First-principles data

We ran DFT (PBEsol) on ZrSiO4 in I41/amd and found that its polycrystalline shear modulus in the Voigt-Reuss-Hill approximation is 101.5 GPa, its VRH Young's modulus is 264.1 GPa, its c11 is 403.9 GPa, its c12 is 69.50 GPa, its c13 is 150.1 GPa and its c33 is 466.9 GPa. In experiments on it, the shear modulus is 109 GPa (zircon, single crystal, 298 K, isotropic average, nonmetamict), the Young's modulus is 206 GPa (zircon), the C11 is 424.3 GPa (zircon, single crystal, 298 K, nonmetamict), the C12 is 70.3 GPa (zircon, single crystal, set iii of three), the C13 is 149.5 GPa (ultrasonic pulse superposition and phase comparison) and the C33 is 490.8 GPa (single crystal, 295 K, adiabatic).
When HfZrPt2 in P4mm is calculated with PET-OMat-S (machine-learned potential), the polycrystalline shear modulus in the Voigt-Reuss-Hill approximation is 41.07 GPa, the VRH Young's modulus is 112.1 GPa, the c11 is 178.9 GPa, the c12 is 112.6 GPa, the c13 is 115.1 GPa and the c33 is 201.9 GPa.
We ran SevenNet-0 (machine-learned potential) on Ti4MoC5 in R-3m and found that its polycrystalline shear modulus in the Voigt-Reuss-Hill approximation is 129.9 GPa, its VRH Young's modulus is 336.7 GPa, its c11 is 439.5 GPa, its c12 is 178.6 GPa, its c13 is 205.6 GPa and its c33 is 420.2 GPa.
We ran PET-OMAD-S (machine-learned potential) on Sc3RuPd2 in P4/mmm and found that its polycrystalline shear modulus in the Voigt-Reuss-Hill approximation is 45.49 GPa, its VRH Young's modulus is 121.3 GPa, its c11 is 188.5 GPa, its c12 is 80.35 GPa, its c13 is 99.37 GPa and its c33 is 154.6 GPa.
We ran HSE06 hybrid DFT on ZrGeO4 in I41/a and found that its polycrystalline shear modulus in the Voigt-Reuss-Hill approximation is 99.55 GPa, its VRH Young's modulus is 261.2 GPa, its c11 is 429.7 GPa, its c12 is 181.9 GPa, its c13 is 141.0 GPa and its c33 is 323.9 GPa.
We ran EAM (force field) on ZrTiPd in I4mm (remark: doubtful: it relaxed to a cell whose proportions differ from the given one's by over 8%) and found that its polycrystalline shear modulus in the Voigt-Reuss-Hill approximation is 26.43 GPa, its VRH Young's modulus is 74.64 GPa, its c11 is 147.6 GPa, its c12 is 140.9 GPa, its c13 is 137.3 GPa and its c33 is 148.1 GPa.
When MoCo3Ge4 in R3 is calculated with PET-OMat-S (machine-learned potential), the polycrystalline shear modulus in the Voigt-Reuss-Hill approximation is 64.50 GPa, the VRH Young's modulus is 169.4 GPa, the c11 is 232.9 GPa, the c12 is 100.0 GPa, the c13 is 116.4 GPa and the c33 is 231.3 GPa.
We ran MACE-MPA-0 (machine-learned potential) on NbCrP in P-62m and found that its polycrystalline shear modulus in the Voigt-Reuss-Hill approximation is 108.7 GPa, its VRH Young's modulus is 287.0 GPa, its c11 is 414.6 GPa, its c12 is 174.6 GPa, its c13 is 225.2 GPa and its c33 is 324.1 GPa.
We ran PET-OMat-S (machine-learned potential) on BaSr3Pd in Pm-3m and found that its polycrystalline shear modulus in the Voigt-Reuss-Hill approximation is 9.71 GPa, its VRH Young's modulus is 24.81 GPa, its c11 is 34.27 GPa, its c12 is 10.80 GPa, its c44 is 8.55 GPa and its Poisson's ratio νH in the Hill approximation is 0.278.
When Er2Ru3AuSn2 in P-4m2 is calculated with PET-OMat-S (machine-learned potential), the polycrystalline shear modulus in the Voigt-Reuss-Hill approximation is 46.56 GPa, the VRH Young's modulus is 125.2 GPa, the highest zone-center phonon frequency of the computed cell is 187.5 cm^-1, the excess enthalpy over a mechanical mixture of Fm-3m ErAu2Sn and Fm-3m ErRu2Sn is 42.28 meV/atom, the Poisson's ratio νH in the Hill approximation is 0.345 and the polycrystalline longitudinal sound velocity is 4.048 km s⁻¹.
When Gd3Ag3Si2Ge in P-62m is calculated with SevenNet-0 (machine-learned potential), the polycrystalline shear modulus in the Voigt-Reuss-Hill approximation is 30.89 GPa, the VRH Young's modulus is 82.27 GPa, the c11 is 113.5 GPa, the c12 is 56.58 GPa, the c13 is 67.22 GPa and the c33 is 127.7 GPa.
We ran PET-OMat-S (machine-learned potential) on Co2Ni4Al9 in R3 and found that its polycrystalline shear modulus in the Voigt-Reuss-Hill approximation is 78.57 GPa, its VRH Young's modulus is 197.0 GPa, its highest zone-center phonon frequency of the computed cell is 391.7 cm^-1, its excess enthalpy over a mechanical mixture of P-3m1 Co2Al3 and P-3m1 Ni2Al3 is -4.801 meV/atom, its Poisson's ratio νH in the Hill approximation is 0.254 and its polycrystalline longitudinal sound velocity is 7.049 km s⁻¹.
When La2CuAl6Si4 in R-3m is calculated with PET-OMAD-S (machine-learned potential), the polycrystalline shear modulus in the Voigt-Reuss-Hill approximation is 39.17 GPa, the VRH Young's modulus is 100.3 GPa, the c11 is 127.3 GPa, the c12 is 45.06 GPa, the c13 is 53.41 GPa and the c33 is 125.8 GPa.
We ran PET-OMat-S (machine-learned potential) on Hf2Zr7TiZn10 in I4mm and found that its polycrystalline shear modulus in the Voigt-Reuss-Hill approximation is 39.75 GPa, its VRH Young's modulus is 106.1 GPa, its highest zone-center phonon frequency of the computed cell is 246.2 cm^-1, its excess enthalpy over a mechanical mixture of P4/mmm HfZr4Zn5 and P4/mmm HfTi4Zn5 is 4.129 meV/atom, its Poisson's ratio νH in the Hill approximation is 0.335 and its polycrystalline longitudinal sound velocity is 4.545 km s⁻¹.
When Ca2Al3GaB4O14 in R3 is calculated with MACE-MPA-0 (machine-learned potential), the polycrystalline shear modulus in the Voigt-Reuss-Hill approximation is 37.05 GPa, the VRH Young's modulus is 98.91 GPa, the highest zone-center phonon frequency of the computed cell is 1231 cm^-1, the excess enthalpy over a mechanical mixture of R-3c CaAl2B2O7 and R-3c CaGa2B2O7 is -0.912 meV/atom, the Poisson's ratio νH in the Hill approximation is 0.335 and the polycrystalline longitudinal sound velocity is 7.677 km s⁻¹.
We ran PET-OMat-S (machine-learned potential) on Cd4Zn6TeS3Se6 in Pm and found that its polycrystalline shear modulus in the Voigt-Reuss-Hill approximation is 21.99 GPa, its VRH Young's modulus is 57.70 GPa, its highest zone-center phonon frequency of the computed cell is 300.5 cm^-1, its excess enthalpy over a mechanical mixture of R3m Cd2Zn3S2Se3 and R3m Cd2Zn3Te2Se3 is -7.253 meV/atom, its Poisson's ratio νH in the Hill approximation is 0.312 and its polycrystalline longitudinal sound velocity is 4.007 km s⁻¹.
We ran SevenNet-l3i5 (machine-learned potential) on ZrPtPd4 in F-43m and found that its polycrystalline shear modulus in the Voigt-Reuss-Hill approximation is 54.09 GPa, its VRH Young's modulus is 147.7 GPa, its c11 is 244.9 GPa, its c12 is 152.3 GPa, its c44 is 60.02 GPa and its highest zone-center phonon frequency of the computed cell is 320.5 cm^-1.
When YNiP2 in I-4m2 is calculated with MACE-MPA-0 (machine-learned potential), the polycrystalline shear modulus in the Voigt-Reuss-Hill approximation is 68.94 GPa, the VRH Young's modulus is 172.5 GPa, the c11 is 222.4 GPa, the c12 is 54.70 GPa, the c13 is 78.24 GPa and the c33 is 173.9 GPa.
We ran DFT (PBEsol) on Fe3Co2Si3 in Cmmm and found that its polycrystalline shear modulus in the Voigt-Reuss-Hill approximation is 97.98 GPa, its VRH Young's modulus is 259.7 GPa, its highest zone-center phonon frequency of the computed cell is 386.6 cm^-1, its Poisson's ratio νH in the Hill approximation is 0.326, its polycrystalline longitudinal sound velocity is 7.194 km s⁻¹ and its speed of sound (shear waves, polycrystal) is 3.659 km s⁻¹.
When Na3TeF in Pm-3m is calculated with WC, the polycrystalline shear modulus in the Voigt-Reuss-Hill approximation is 21.36 GPa, the VRH Young's modulus is 51.87 GPa, the c11 is 59.69 GPa, the c12 is 15.56 GPa, the c44 is 20.90 GPa and the Poisson's ratio νH in the Hill approximation is 0.214.
When NbV5C4 in P4/m is calculated with r2SCAN meta-GGA (remark: doubtful), the polycrystalline shear modulus in the Voigt-Reuss-Hill approximation is 152.9 GPa, the Poisson's ratio νH in the Hill approximation is 0.275, the polycrystalline longitudinal sound velocity is 8.566 km s⁻¹, the speed of sound (shear waves, polycrystal) is 4.776 km s⁻¹ and the θD^el is 739.8 K.
We ran PET-MAD-S 1.6 (machine-learned potential) on Sr8AsP5 in I-4 and found that its polycrystalline shear modulus in the Voigt-Reuss-Hill approximation is 22.86 GPa, its VRH Young's modulus is 58.40 GPa, its c11 is 90.11 GPa, its c12 is 20.14 GPa, its c13 is 19.96 GPa and its c33 is 93.43 GPa.
We ran PET-OMat-S (machine-learned potential) on SrRuFeGe2 in I-4m2 and found that its polycrystalline shear modulus in the Voigt-Reuss-Hill approximation is 35.96 GPa, its VRH Young's modulus is 91.32 GPa, its c11 is 128.8 GPa, its c12 is 31.24 GPa, its c13 is 57.04 GPa and its c33 is 66.77 GPa.
When Mn2Co2SiGe in Pmn21 is calculated with PET-OMat-S (machine-learned potential), the polycrystalline shear modulus in the Voigt-Reuss-Hill approximation is 68.71 GPa, the VRH Young's modulus is 179.9 GPa, the highest zone-center phonon frequency of the computed cell is 405.0 cm^-1, the excess enthalpy over a mechanical mixture of Pnma MnCoSi and Pnma MnCoGe is 3.964 meV/atom, the Poisson's ratio νH in the Hill approximation is 0.309 and the polycrystalline longitudinal sound velocity is 5.841 km s⁻¹.